Formula  Symmetry  Case  measured  Functional  Remark  Result
SnSi$_{2}$Ge$_{3}$  P3m1  (11$\bar{2}$0) surface, 4.0 Å film, hydrogen-capped  -  PET-OMat-S (machine-learned potential)  -  surface energy referenced to the bulk and molecular H$_{2}$ 0.149 J m-2
lithium bismuth chloride LiBiCl$_{4}$  C2/m  -  -  PBE+D3(BJ)  -  mean atomic volume 25.6 Å^3/atom
BiSb$_{3}$S$_{2}$Te$_{4}$  Cm  neutral tellurium vacancy (site 3 of 4), 30-atom cell, from the pure elements  -  PBE+D3(BJ)  -  ΔE$_{f}$ 1.64 eV
MoTa$_{2}$W$_{3}$B$_{2}$P$_{2}$  Pm  -  -  PBEsol  -  ρ$_{calc}$ 13.89 g/cm3; average nearest-neighbor distance 2.271 Å; unit cell dimension a 6.159 Å; unit-cell edge length b 3.195 Å; c-axis length 6.665 Å; conventional-cell β 94.97 degrees
zirconium telluride ZrTe$_{5}$  Cmcm  2D slab, 2 layers  -  r²SCAN+D3(BJ)  -  average nearest-neighbor distance 2.887 Å; vertical height h between the lowest and highest atoms 12.83 Å; avg. interlayer spacing 7.417 Å
zirconium molybdenum sulfide ZrMoS$_{4}$  R3m  hafnium on the zirconium site, 1 in 4  -  r²SCAN+D3(BJ)  doubtful  D(E) averaged from about 0.4 eV below to about 0.4 eV above E$_{F}$ 0.155 states/eV per atom
h-MgO  -  (0001) surface, 12.7 Å film  MgO (rocksalt, Fm-3m): electron affinity 0.85 eV (300 K)  PBE  -  EA 2.18 eV
lithium actinium mercury germanide LiAc$_{4}$HgGe$_{2}$  R$\bar{3}$m  -  -  r²SCAN  -  unit cell dimension a 5.589 Å; c-axis length 27.53 Å
AlBN2  -  sheet  -  rVV10  -  computed band gap E$_{g}$ 3.10 eV
Sb4Se3Te3  P-1  Si substituting for Sb (site 1 of 2), 1 in 12  -  rVV10  -  unit cell dimension a 4.226 Å; unit-cell edge length b 7.306 Å; c-axis length 10.29 Å; average of the 6 shortest interatomic distances from the doping site 2.938 Å; change in average atomic volume -1.293 %
Ba5Al5Pb  P-6m2  -  a = 6.069, c = 11.12 Å (diffraction)  PBE  -  unit cell dimension a 6.095 Å; c-axis length 11.22 Å
In2O3  Pbcn  -  In2O3 (bixbyite, Ia-3): formation enthalpy -926 kJ/mol  vdW-DF-cx  doubtful: it includes the strain energy of another functional's geometry  enthalpy of formation -1.70 eV/atom
AlGa$_{2}$BP$_{4}$  Pm  -  -  r²SCAN  -  enthalpy of formation -0.40 eV/atom
aluminum phosphide AlP  -  2D slab  -  HSE06  -  EA 2.62 eV
palladium silicide PdSi  P2$_{1}$3  tin on the silicon site, 1 in 16  -  SevenNet-0 (machine-learned potential)  -  ΔE$_{sub}$ 0.16 eV
Hf2ZrS3Se3  Cm  -  -  HSE06@PBE  -  computed band gap E$_{g}$ 1.31 eV
SnSiO4  I41/amd  neutral O vacancy, 36-atom cell, from the pure elements  -  r²SCAN  doubtful: it includes the strain energy of another functional's geometry  ΔE$_{f}$ 5.24 eV
intermetallic Au$_{2}$Cu  P$\bar{3}$m1  (0001) surface, 6.7 Å film  -  PBE  doubtful  D(E) averaged from about 0.2 eV below to about 0.2 eV above E$_{F}$ 0.328 states/eV per atom
indium gallium aluminum phosphide InGaAlP$_{3}$  Cm  neutral phosphorus vacancy (next to 1 Al, 1 Ga and 2 In), 36-atom cell  -  PBE  doubtful  total spin moment per cell 0.443 μB; largest local spin magnetic moment μ$_{spin}$ 0.075 μB
Ga3Al3As3Sb2P  P31m  -  -  LDA  doubtful  average electron effective mass 0.25 mₑ
lead hafnium zirconium oxide Pb$_{2}$HfZrO$_{6}$  R3m  neutral lead vacancy (site 1 of 2), 30-atom cell  -  revPBE  doubtful: the moment doesn't fit the electron count, so bands are partly filled on this k-mesh  total spin moment per cell 1.777 μB; largest local spin magnetic moment μ$_{spin}$ 0.247 μB
beryllium aluminum gallium oxide Be$_{2}$Al$_{3}$GaO$_{8}$  Pm  cadmium on the aluminum site (site 2 of 3), 1 in 9  -  RPBE  doubtful: it includes the strain energy of another functional's geometry  ΔE$_{sub}$ 7.25 eV
Zn4SnGeSi2O12  R3  -  -  PBEsol  -  average electron effective mass 0.26 mₑ
2H-SiC  P63mc  neutral Si vacancy, 48-atom cell  -  PBEsol  -  average outward displacement of the defect's nearest neighbors 0.153 Å; maximum host-atom displacement 0.164 Å